First-principles data

With DFT (r2SCAN), we obtain for sulvanite-type Cu3VTe4 (space group P-43m) an a of 5.906 Å. In the lab, Cu3VTe4 (P-43m) shows a = 5.859 Å (powder). Calculations on Ag substituting for Nb in fergusonite LuNbO4 (space group C2/c) (1 in 4) with hybrid DFT (HSE06) yield an a of 6.840 Å, a unit-cell parameter b of 10.79 Å, a c lattice constant of 5.017 Å, a mean dopant–neighbour distance over the 4 closest atoms of 1.972 Å and a ΔV/V (per-atom volumes) of -0.288 %. With DFT-PBEsol, we obtain for a (001) slab of intermetallic Ag$_2$In (~12 Å slab cut parallel to the {0001} planes of the hexagonal parent structure) an a of 5.177 Å, a unit-cell parameter b of 8.851 Å, an average nearest-neighbor distance of 2.908 Å and a vertical height h between the lowest and highest atoms of 10.00 Å. Calculations on Ni2Mo3O8 (space group P63mc) with DFT-PBEsol yield an a of 5.703 Å and a c lattice constant of 9.805 Å. In experiments on it, a = 5.747, c = 9.863 Å (15 K, neutron powder diffraction). With DFT (r2SCAN), we obtain for GeSi$_{11}$ (space group P31m) an a of 6.658 Å and a c lattice constant of 6.361 Å. With DFT (r2SCAN), we obtain for indium aluminum antimonide (In$_3$AlSb$_4$) (space group Pm) an a of 7.499 Å, a unit-cell parameter b of 4.556 Å and a c lattice constant of 7.885 Å. With DFT (r2SCAN), we obtain for cadmium at the indium position ($\mathrm{Cd_{In}}$) in scandium indium telluride (Sc$_3$In$_2$Te$_6$) (space group C2/m) (1/6 substitution) an a of 7.273 Å, a unit-cell parameter b of 12.59 Å, a c lattice constant of 7.889 Å, a mean dopant–neighbour distance over the 6 closest atoms of 3.129 Å and a ΔV/V (per-atom volumes) of -0.982 %. With DFT (r2SCAN), we obtain for germanium at the phosphorus position ($\mathrm{Ge_{P}}$) (site 1 of 3) in Ga$_7$P$_3$As$_2$Sb$_2$ (space group Cm) (1/9 substitution) an a of 6.975 Å, a unit-cell parameter b of 4.026 Å, a c lattice constant of 23.43 Å, a mean dopant–neighbour distance over the 4 closest atoms of 2.434 Å and a ΔV/V (per-atom volumes) of 0.247 %. With DFT (r2SCAN), we obtain for hafnium at the zirconium position ($\mathrm{Hf_{Zr}}$) (4-fold site) in zirconium germanide (Zr$_3$Ge$_2$) (space group P4/mbm) (1/18 substitution) an a of 7.208 Å, a c lattice constant of 3.745 Å, a mean dopant–neighbour distance over the 4 closest atoms of 2.821 Å and a ΔV/V (per-atom volumes) of -0.210 %. Calculations on germanium at the tungsten position ($\mathrm{Ge_{W}}$) in 2H-WTe$_2$ (1/8 substitution) with r2SCAN+rVV10 yield an a of 3.586 Å, a c lattice constant of 14.22 Å, a mean dopant–neighbour distance over the 6 closest atoms of 2.843 Å and a ΔV/V (per-atom volumes) of 2.820 %. Calculations on titanium at the vanadium position ($\mathrm{Ti_{V}}$) in scheelite-type YVO$_4$ (space group I4$_1$/a) (1/4 substitution) with DFT (r2SCAN) yield an a of 5.061 Å, a c lattice constant of 11.16 Å, a mean dopant–neighbour distance over the 4 closest atoms of 1.831 Å and a ΔV/V (per-atom volumes) of 0.940 %. With DFT-PBEsol, we obtain for silver at the silicon position ($\mathrm{Ag_{Si}}$) in MgSiO$_3$ post-perovskite (space group Cmcm) (1/6 substitution) an a of 2.773 Å, a unit-cell parameter b of 9.196 Å, a c lattice constant of 6.755 Å, a mean dopant–neighbour distance over the 6 closest atoms of 2.043 Å and a ΔV/V (per-atom volumes) of 5.323 %.